Q: What does PBE+D3(BJ) give for BiP2 [P21/m]?
A: The average distance from the Bi site to its 8 nearest neighbors is 3.100 angstrom.

Task: estimate the DFT (r2SCAN) result for InGaZnO4 [R3m] (remark: doubtful).
Answer: directionally averaged hole effective mass (harmonic mean) 1.203 m₀

Task: estimate the DFT (PBEsol) result for WRe3O12 (tungsten rhenium oxide) [Pmm2, No. 25] (remark: doubtful).
Answer: DOS within ~0.4 eV of EF 0.338 states/eV per atom

Q: What does PBE+D3(BJ) give for SnSiO4 [F222, No. 22] ((001)-plane biaxial strain: -3%)?
A: The volume is 17 Å3/atom.

Task: estimate the DFT (PBE) result for In6GaSb7 [R3m] (+0.8% biaxial strain in the (0001) plane).
Answer: εzz (z normal to the (0001) plane) -0.434 %

Q: What does DFT (PBE) give for InGa3As2Sb2 [Pm, No. 6]?
A: The shortest bond length from Ga to its first coordination sphere is 2.532 angstrom and the maximum first-shell Ga–neighbour separation r_max is 2.714 angstrom.

Q: What does r²SCAN+D3(BJ) give for Mo2Re2SSe7 [P3m1, No. 156]?
A: The lattice constant a is 3.294 angstrom, the unit-cell edge length c is 25.48 angstrom, the volumetric mass density is 7.968 g/cm³ and the nearest-neighbor distance averaged over all atoms is 2.499 angstrom.

Task: estimate the r²SCAN+D3(BJ)-ATM result for HfZrTi2O8 [Cm].
Answer: enthalpy of formation -3.5 eV atom⁻¹

Task: estimate the DFT (PBE) result for CsCl-type ruthenium monoaluminide (uniaxial strain ε = +2% along [111]).
Answer: lowest zone-center optical phonon frequency (negative if imaginary) 282.0 cm-1

Task: estimate the vdW-DF-C09 result for La2ScInO6 (lanthanum scandium indium oxide) [P2_1/c, No. 14] ((001)-plane biaxial strain: -1.2%).
Answer: electron band mass 0.88 m₀

Task: estimate the LDA+SOC result for Si2GeSn [P3m1, No. 156] (P = 2 GPa).
Answer: lowest zone-center optical phonon frequency (negative if imaginary) 45.25 cm-1

Q: What does MACE-MPA-0 (machine-learned potential) give for Sn3Ge5 [P3m1] (+2.25% uniaxial strain along [11-20], other dimensions held)?
A: The strain energy Es is 3.322 meV atom⁻¹ and the uniaxial normal stress (compression negative) is 1.650 GPa.

Q: What does EAM (force field) give for the Co-Cu compound CoCu2 [C2/m, No. 12]?
A: The Voigt–Reuss–Hill shear modulus is 57.87 GPa and the VRH Young's modulus is 150.7 GPa.

Q: What does DFT (PBE) give for the Ti-Nb-Al compound TiNbAl2 [R-3m, No. 166] (cell parameters taken from TiCoAl2)?
A: The in-plane ρ0 × λ (⊥ c) is 8.915 10⁻¹⁶ Ω m² and the out-of-plane (c-axis) ρλ product is 10.35 10⁻¹⁶ Ω m².

Task: estimate the DFT-LDA result for SnGe2O6 [C222].
Answer: volume 18 Å3/atom

Q: What does DFT (PBE) give for copper [Fm-3m, No. 225]?
A: The volume is 12 Å3/atom.
When it is measured, the volume is 11.81 Å³/atom (diffraction).

Task: estimate the SevenNet-0 (machine-learned potential) result for Pd6Si2Ge [P-62c, No. 190].
Answer: volume 15 Å3/atom

Q: What does DFT (PBEsol) give for WMo5C6 (tungsten molybdenum carbide) [Amm2, No. 38] (uniaxial strain ε = -1.5% along [001])?
A: The volume is 10 Å3/atom.

Task: estimate the MACE-MPA-0 (machine-learned potential) result for SrNb3O6 (strontium niobium oxide) [R3m, No. 160] (remark: without LO-TO splitting).
Answer: highest phonon wavenumber at q = 0 (without LO–TO splitting) 450 cm-1

Task: estimate the optB88-vdW result for TaP [P-6m2].
Answer: DOS within ~0.2 eV of EF 0.154 states/eV per atom, average vF 3.991 10⁵ m/s, Voigt–Reuss–Hill shear modulus 124.4 GPa, VRH Young's modulus 308.6 GPa, C11 289.7 GPa and C12 115.9 GPa

Q: What does optB88-vdW give for nickel monoxide [Fm-3m, No. 225] (remark: doubtful)?
A: The DOS within ~0.2 eV of EF is 0.929 states/eV per atom, the average vF is 4.164 10⁵ m/s, the Voigt–Reuss–Hill shear modulus is 53.45 GPa, the VRH Young's modulus is 148.0 GPa, the C11 is 307.5 GPa and the C12 is 167.8 GPa.
When it is measured, the shear modulus is 90.8 GPa (at 298 K, from the elastic constants), the Young's modulus is 220 GPa (298 K, fully dense), the C11 is 271 GPa (298 K, ultrasonic) and the C12 is 125 GPa (298 K, ultrasonic).

Task: estimate the HSE06@PBE result for ReO3-type tungstic oxide ((110)-plane biaxial strain: -1%).
Answer: calculated lowest direct bandgap 3.113 eV
Experiment gives unstrained WO3 (P21/c) a smallest direct gap of 3.5 eV (direct optical gap, photoelectrochemical).

Task: estimate the DFT (r2SCAN) result for TiTaC2 (titanium tantalum carbide) [P4/mmm, No. 123].
Answer: bulk modulus K 304 GPa

Task: estimate the DFT (PBEsol) result for Sr3Ti2SnO9 (strontium titanium tin oxide) [P4/mmm, No. 123].
Answer: lattice constant a 3.959 angstrom, unit-cell edge length c 11.84 angstrom, volumetric mass density 5.560 g/cm³, nearest-neighbor distance averaged over all atoms 2.116 angstrom, shortest bond length from O to its first coordination sphere 1.920 angstrom and maximum first-shell O–neighbour separation r_max 2.066 angstrom